Calculated properties

rev-vdW-DF2 run on O2PtZn (P4/nmm), (001) in-plane biaxial strain of -1.5% finished: calculated direct gap E_g,dir = 0.917 eV
GGA-PBEsol run on CrTaS4 (Cmmm) finished: density of states within about 0.2 eV of the Fermi energy = 0.414 states/eV per atom, spin polarization near E_F = 38.82 %, maximum local spin moment = 2.396 μB
GFN1-xTB (tight binding) run on wurtzite CSi finished: cell volume per atom = 11.3 A^3/atom; vs experimental value: volume = 10.34 Å³/atom (diffraction)
r²SCAN run on N8Si5Zr (R-3m) finished: ΔE_f = -0.97 eV/atom
vdW-DF run on SiSn2 (Imma), +1% [010] uniaxial strain, lateral dimensions fixed finished: calculated E_gap = 0.00 eV
Tersoff (force field) run on ordered Ge0.875Si0.125 (P3m1), uniaxial strain ∥ [11-20]: -0.75% finished: cell volume per atom = 22.2 A^3/atom
GGA-PBEsol run on ordered PbS0.2Se0.8 (I4/mmm), (110) in-plane biaxial strain of -1.5% finished: cell volume per atom = 27.1 A^3/atom
HSE06@PBE run on MgZn2O3 (C2221) finished: calculated E_gap = 3.19 eV; vs experimental value: MgZn2O3 (alloy, P63mc): band gap = 3.99 eV (film, optical transmission)
GGA-PBEsol run on B2H8Mg (P42nm), (100) in-plane biaxial strain of -1% finished: conduction-band effective mass = 0.60 m_e
SevenNet-l3i5 (machine-learned potential) run on ordered Hf0.2Zr0.8O2 (I4/m), (100) in-plane biaxial strain of +1.5% finished: cell volume per atom = 11.5 A^3/atom
LDA run on ZrSe2 (P-3m1) finished: frequency of the lowest Γ-point optical mode (negative values denote imaginary frequencies) = 117.5 cm-1
r²SCAN run on InN3ScY (P3m1) (remark: without LO-TO splitting) finished: highest phonon wavenumber at q = 0 (without LO–TO splitting) = 604 cm-1
LDA run on HfO4Si (Cmmm), (100) in-plane biaxial strain of -1.2% finished: calculated E_gap = 1.67 eV; vs experimental value: unstrained HfO4Si (amorphous): band gap = 6.0 eV
LDA run on GeN4Si2 (Cc) finished: calculated direct gap E_g,dir = 3.315 eV
rigid-ion Morse (force field) run on MgZnTi2O6 (R3), +1% biaxial strain in the (0001) plane finished: cell volume per atom = 10.6 A^3/atom
GGA-PBE run on ordered Ge1.5Si1.5N4 (Pm), +1.5% shear, axes [100] and [010] finished: harmonic mean of the directional hole effective masses = 1.204 m_e, energy difference ΔE with respect to the unstrained lattice = 0.642 meV atom⁻¹, τ = 1.171 GPa
GGA-PBE run on w-BN (P63mc) finished: ΔE_f = -1.18 eV/atom; vs experimental value: formation enthalpy = -263.2 kJ/mol (powder, 298.15 K, fluorine bomb calorimetry)
LDA run on O6PbSrTi2 (P4/mmm), (001) in-plane biaxial strain of -1% finished: cell volume per atom = 11.5 A^3/atom
SevenNet-0 (machine-learned potential) run on Ce2InO2 (I4/mmm) (remark: without LO-TO splitting) finished: highest phonon wavenumber at q = 0 (without LO–TO splitting) = 356 cm-1
PBEsol+SOC run on AlW (P4/mmm), at the lattice parameters of TiAl finished: density of states within about 0.2 eV of the Fermi energy = 0.813 states/eV per atom, Fermi velocity averaged over the Fermi surface = 5.506 10⁵ m/s
GGA-PBEsol run on La2MnCoSi2 (P-4m2), +3.6% uniaxial strain along [110], other dimensions held finished: average nearest-neighbor distance = 2.565 Å, shortest Si–neighbor distance in the first coordination shell = 2.348 Å, distance from Si to its farthest first-shell neighbor = 2.348 Å
vdW-DF2 run on Ge2HfO8Si (Pm), at the lattice parameters of HfTi2SiO8 finished: conduction-band effective mass = 0.24 m_e
r2SCAN+D3(BJ) run on ordered AlSe0.75S0.25 (P3m1) (remark: without LO-TO splitting) finished: highest phonon wavenumber at q = 0 (without LO–TO splitting) = 475 cm-1
GGA-PBEsol run on FeCo5 (P-3m1) finished: magnetic moment = 1.77 Bohr magnetons per atom